| Compound | Space group | System | Functional | Remark | Result | expt. |
|---|---|---|---|---|---|---|
| orthorhombic PdNi3 intermetallic | Cmmm, No. 65 | uniaxially strained by +1% along [001] | PW91 | - | net spin moment 0.6 μB/atom | unstrained Ni0.75Pd0.25 (alloy, Fm-3m): saturation moment per atom = 0.59 μB |
| orthorhombic tungsten titanium silicide WTi3Si4 | Pmm2, No. 25 | uniaxially strained by -1.5% along [001] | DFT-PBEsol | - | energy difference ΔE with respect to the unstrained lattice 0.988 meV atom⁻¹; uniaxial stress (tension positive) -1.624 GPa | - |
| BiSb3Se2Te4 | Cm | +1.5% uniaxial strain along [010] | PBE+D3(BJ) | - | energy difference ΔE with respect to the unstrained lattice 1.137 meV atom⁻¹; uniaxial stress (tension positive) 0.810 GPa | - |
| cubic ordered Sn0.5Ge0.5 | F-43m, No. 216 | - | PET-OMat-S (machine-learned potential) | - | volume 30 Å³ per atom | - |
| rhombohedral ordered In1.5Ga0.5O3 | R3, No. 146 | sheared by +4.5% between the [11-20] and [0001] axes | DFT-PBE | doubtful: the differences between the cells may be largely numerical noise or rounding | electron band mass 0.15 m₀ | - |
| orthorhombic tantalum tungsten selenide TaW3Se8 | Pmm2, No. 25 | (010) in-plane biaxial strain of +3%, no out-of-plane cell relaxation | PBE+D3(BJ) | - | nearest-neighbor distance averaged over all atoms 2.565 Å; minimum distance from Se to its nearest neighbors 2.560 Å; distance from selenium to the furthest atom in its first coordination sphere 2.603 Å | - |
| rhombohedral sodium indium sulfide NaInS2 | R-3m, No. 166 | biaxial ε_∥ = +1%, (0001) plane | DFT (LDA) | - | energy difference ΔE with respect to the unstrained lattice 1.416 meV atom⁻¹; mean in-plane stress (negative in compression) 1.312 GPa | - |
| AgBaF3 | Pm-3m | - | DFT-PBEsol | doubtful: the gap is so narrow that the bands may be crossed or inverted | calculated energy band gap 0.1 eV | - |
| diaspore (HAlO2) | Pnma, No. 62 | - | hybrid DFT (HSE06) | - | calculated min. direct gap 7.351 eV | - |
| ZrVN2 | Imm2 | - | DFT-PBEsol | - | enthalpy of formation -1.3 eV atom⁻¹ | - |
| wurtzite AlSb | P63mc, No. 186 | biaxial ε_∥ = -4.5%, (0001) plane | GW (G₀W₀@PBEsol) | - | calculated min. direct gap 1.894 eV | unstrained AlSb (zincblende, F-43m): smallest direct gap = 2.22 eV (298 K, electroreflectance) |
| trigonal niobium tantalum carbide NbTa2C3 | P-3m1, No. 164 | - | rSCAN | - | near-Fermi-level density of states (DOS, window half-width ≈ 0.4 eV) 0.319 states/eV per atom | - |
| tetragonal vanadium tantalum carbide VTaC2 | I41/amd, No. 141 | uniaxially strained by -1% along [100] | DFT-PBEsol | - | volume 10 Å³ per atom | - |
| Mo4MnFeB4 | P4/m | +1% biaxial strain in the (001) plane | DFT-PBEsol | - | strain along the (001) plane normal -0.818 % | - |
| tetragonal CoCuAl2 intermetallic | P4/mmm, No. 123 | at 2 gigapascals | DFT-PBE | - | net spin moment 0.1 μB/atom | - |
| trigonal yttrium scandium gallium nitride Y3Sc2GaN6 | P3m1, No. 156 | - | PET-OMat-S (machine-learned potential) | - | K_0 169 GPa | - |